DFT results

When CsAu (Pm-3m) is measured, the volume is 38.71 Å³/atom (diffraction). r2SCAN+D3 gives CsCl-type CsAu an average volume per atom of 37.5 A^3/atom.
In the lab, Ni2TiGa (Fm-3m) shows a volume of 12.71 Å³/atom (diffraction). rVV10 gives L21 Ni₂TiGa an average volume per atom of 12.9 A^3/atom.